Computed values

In experiments on CuInSe2 (I-42d), the shear modulus is 21.81 GPa (polycrystal, 295 K, from pulse-echo speeds of sound), the Young's modulus is 58.94 GPa (polycrystal, 295 K, from pulse-echo speeds of sound), the Poisson's ratio is 0.35 (polycrystal, 295 K, from pulse-echo speeds of sound) and the Debye temperature is 243.7 K (polycrystal, from elastic constants, pulse-echo overlap sound velocities). In experiments on CuInSe2 (diamond-like, I-42d), the longitudinal speed of sound is 3.77 km/s (literature experiment) and the transverse speed of sound is 2.1 km/s (literature experiment). PET-MAD-S 1.6 (machine-learned potential) gives CuInSe2 (No. 31) a shear modulus (Hill average) of 19.43 GPa, a Young's modulus (Hill average) of 52.22 GPa, a Poisson's ratio (Hill average) of 0.344, a longitudinal speed of sound in a polycrystal of 3.795 km/s, a transverse speed of sound in a polycrystal of 1.852 km/s and an elastic Debye temperature of 212.8 K. revPBE gives a 2D sheet of Tl2HF (remark: doubtful) an ionization energy of 4.62 eV. DFT (PBEsol) predicts that ordered CuI0.75Cl0.25 (No. 215) (remark: doubtful: differences from other cells or methods may come from unequal k-meshes, smearings or other settings) has a static permittivity of 8.1. rSCAN gives the V_N^{×} defect (next to 3 Hf and 3 Zr) in Hf2Zr2N3 (No. 160) (supercell of 28 atoms) (remark: doubtful) a density of states within about 0.4 eV of the Fermi level of 0.448 states/eV per atom. rev-vdW-DF2 predicts that the I_Te defect (site 1 of 3) in WMoSeTe3 (No. 156) (1 in every 12 substituted) (remark: doubtful) has a substitution energy of 0.71 eV. SevenNet-l3i5 (machine-learned potential) predicts that Lu3AlO6 (R-3) has a bulk modulus of 165 GPa. DFT (PBE) predicts that the V_Cs^{×} defect (site 2 of 2) in trigonal Cs3Sb2Cl9 (No. 150) (supercell size: 28 atoms, reference: pure elements) has a defect formation energy of 4.16 eV. PBE+D3(BJ) predicts that a 2D sheet of Re3Te2Se2Br (No. 2) (1L) has a cleavage energy of 0.41 J/m2. PBE+D3(BJ) predicts that a 2D sheet of W2MoS3Se3 (No. 8) (N = 2 layers) has a cleavage energy of 0.56 J/m2. As measured, Al2O3 (R-3c) has a mean surface energy of 1 J/m² (from equilibrium with liquid nickel, sessile drop). DFT (PBE) predicts that α-Al2O3(0001) (No. 167) (slab thickness = 4.4 Å) has a surface energy of 1.66 J/m2. vdW-DF-cx predicts that Ca2InN(001) (No. 63) (slab thickness = 12.5 Å) (remark: doubtful: it includes the strain energy of another functional's geometry) has a surface energy of 0.77 J/m2. DFT (PBE) gives the Hf_Nb defect (site 3 of 5) in Nb5C2N3 (No. 8) (1 in every 15 substituted) a substitution energy of 0.21 eV.